Simulation summary

* Ni9ZnSb2 (P4/mmm, tetragonal): PBEsol+DMFT largest lasting moment of a d shell in the paramagnet 0.275 μB, largest instantaneous moment of a d shell 1.007 μB, mass enhancement of the quasiparticles 1.763
* Hf2FeIr (P4/mmm, tetragonal): PBEsol+SOC density of states within about 0.2 eV of the Fermi level 0.561 states/eV per atom, largest spin moment on one atom 1.046 μB, largest orbital moment on one atom, in size 0.020 μB
* Mn2GeSe4 (I-42m, tetragonal), under uniaxial strain of -0.8% in the [001] direction: HSE12s electron effective mass 0.58 m_e
* LaHgSbS (R-3m), -2.4% biaxial strain in the (0001) plane: DFT (r2SCAN) (remark: doubtful: the gap is so narrow that the bands may be crossed or inverted) computed band gap 0.05 eV
* Cs2MgCdAg2S4 (C222, orthorhombic), lattice parameters set to Cs2MgZnAg2S4 values: DFT (r2SCAN) onset of strong absorption (10 per μm) 3.552 eV, reflectance at 589 nm 16.15 %, refractive index at 589 nm 2.344, extinction coefficient at 589 nm 0.000, refractive index at 193 nm 1.927, extinction coefficient at 193 nm 1.419
* LaTiNi (Pnma, orthorhombic): r2SCAN+rVV10 formation energy -0.13 eV/atom
* C2N2S (Pbca, orthorhombic), (100) biaxial strain, ε = +3%: r2SCAN+D3(BJ) longest distance from N to its first shell of neighbours 1.157 Å, strain normal to the (100) plane -1.895 %
* MgAu5Sn (P4/mmm, tetragonal): PET-OMat-S (machine-learned potential) formation energy -0.26 eV/atom
* NiAuZn10 (Imm2, orthorhombic): PET-OMat-S (machine-learned potential) volume 14.4 Å³/atom
* W2Mo2CrC5 (Amm2, orthorhombic): PET-OMat-S (machine-learned potential) bulk modulus 352 GPa
* GaIn4AsSb4 (R3m, rhombohedral): OFR2 density of states within about 0.2 eV of the Fermi level 0.069 states/eV per atom
* W2MoSi2 (P4/mbm, tetragonal): DFT (r2SCAN) shear modulus (Hill average) 102.8 GPa, Young's modulus (Hill average) 272.5 GPa, elastic constant C11 353.6 GPa, elastic constant C12 228.3 GPa, elastic constant C13 208.2 GPa, elastic constant C33 347.6 GPa
* cubic PTO: MACE-MPA-0 (machine-learned potential) volume 12.6 Å³/atom [experiment: PbTiO3 (P4mm): volume 12.68 Å³/atom (298 K, diffraction)]
* TaTi3C2Ge2 (Pmm2, orthorhombic), under uniaxial strain of +1.6% in the [001] direction: LAK (remark: doubtful: the average over energy may be far from the value at the Fermi level itself, and can even change the other way) density of states within about 0.2 eV of the Fermi level 0.538 states/eV per atom
* GeTiS2Te2 (P-3m1, trigonal): PET-OMat-S (machine-learned potential) (remark: doubtful: it includes the strain energy of another functional's geometry) formation energy -0.42 eV/atom
* In2AlBSb4 (Amm2): PET-MAD-S 1.6 (machine-learned potential) lowest optical phonon at the zone centre (negative if imaginary) 39.08 cm⁻¹
* FeCoSn (P63/mmc, hexagonal): EV93 density of states within about 0.2 eV of the Fermi level 1.014 states/eV per atom, spin polarisation near the Fermi level -61.45 %, largest spin moment on one atom 2.651 μB
* Sn8GePb7 (P-4, tetragonal): SCAN density of states within about 0.4 eV of the Fermi level 0.192 states/eV per atom
* Sc4BSb2 (I4/mmm, tetragonal): N12 elastic constant C33 191.9 GPa, elastic constant C44 14.44 GPa, Poisson's ratio (Hill average) 0.295
* Co3Si2 (P4/mmm, tetragonal), lattice parameters set to Co3Al2 values: DFT (r2SCAN) magnetic moment 0.66 μB/atom
* SrMnPb (P4/nmm, tetragonal): PBEsol+SOC (remark: not the ground state) magnetic moment 1.38 μB/atom
* FePtPd3Ni3 (Pmm2): DFT (r2SCAN) volume 13.2 Å³/atom
* Ac2CrAlO6 (P4/mmm, tetragonal): r2SCAN+rVV10 (remark: not the ground state) magnetic moment 0.30 μB/atom
* LiHoO2 (R-3m, rhombohedral): DFT-PBEsol shear modulus (Hill average) 41.39 GPa, Young's modulus (Hill average) 107.6 GPa, elastic constant C11 234.5 GPa, elastic constant C12 73.14 GPa, elastic constant C13 35.46 GPa, elastic constant C33 113.2 GPa
* La3Pd4Cu4 (Immm, orthorhombic), under uniaxial strain of +1% in the [100] direction: SevenNet-0 (machine-learned potential) volume 19.8 Å³/atom
* ordered Sn0.6Ge0.1Si0.3 (R3m, rhombohedral): TPSS computed band gap 0.00 eV
* CaSn2S3 (I4/mmm, tetragonal): DFT (LDA) (remark: doubtful: the gap is so narrow that the bands may be inverted) electron effective mass 0.10 m_e
* AgBC4N4 (silver tetracyanoborate) (P-43m, cubic), +1.6% equibiaxial strain in (001), other strain components zero: HSE12 onset of strong absorption (10 per μm) 6.704 eV, reflectance at 589 nm 4.541 %, refractive index at 589 nm 1.542, extinction coefficient at 589 nm 0.000, refractive index at 193 nm 1.934, extinction coefficient at 193 nm 0.000
* LaCo2Zn2 (I4/mmm), on the lattice of LaPt2Zn2: MACE-MPA-0 (machine-learned potential) elastic constant C44 24.23 GPa, Poisson's ratio (Hill average) 0.248, longitudinal speed of sound in a polycrystal 3.026 km/s, transverse speed of sound in a polycrystal 1.752 km/s, elastic Debye temperature 214.0 K
* BeMg2SSe2 (Imm2, orthorhombic): LMBJ computed smallest direct gap 3.977 eV
* Cr2TaNbC4 (Imma), Imma order with 46% unlike pairs: DFT-PBEsol computed band gap 0.00 eV
* WPt2Co (Cmcm, orthorhombic): DFT (LDA) magnetic moment 0.06 μB/atom